{"compound": "Cu3(PO4)2", "space_group": "P21/c", "method": "r2SCAN+U", "calculated least direct gap [eV]": 2.28}
{"compound": "rhombohedral RhFeCa3O6", "space_group": "R-3c", "method": "r2SCAN+U", "volume [Å³/atom]": 12, "experiment": "volume = 11.94 Å³/atom (diffraction)"}
{"compound": "orthorhombic silver tantalate (AgTaO3)", "space_group": "Pnma", "method": "r²SCAN", "field gradient Vzz (Ag) [×10²¹ V/m²]": -3.40, "field gradient's asymmetry (Ag)": 0.90, "field gradient Vzz (Ta) [×10²¹ V/m²]": 0.61, "field gradient's asymmetry (Ta)": 0.94, "quadrupole coupling size (Ta) [MHz]": 46.5, "highest NQR line (Ta) [MHz]": 9.02}
{"compound": "LiAg2ZnCl6", "space_group": "P1", "method": "r²SCAN", "states at the Fermi level per eV per atom of its element (Ag 4d)": 0.63, "states at the Fermi level per eV per atom of its element (Zn 3d)": 0.007, "states at the Fermi level per eV per atom of its element (Cl 3p)": 0.30}
{"compound": "trigonal SnHfCrO6", "space_group": "P-31c", "method": "HSE", "calculated band gap [eV]": 2.0}
{"compound": "rhombohedral CeFrS2", "space_group": "R-3m", "method": "r2SCAN+rVV10", "net magnetic moment [μB/atom]": 0.2}
{"compound": "tetragonal ordered BaZn2Ga1.5Al0.5", "space_group": "P-4m2", "method": "r²SCAN", "mean interband ε2 from 800 to 2500 nm": 22}
{"compound": "CaBi2InO6", "space_group": "R3", "method": "r²SCAN", "electron mass (in the ab plane) [m_e]": 2.1, "electron mass (along c) [m_e]": 1.6}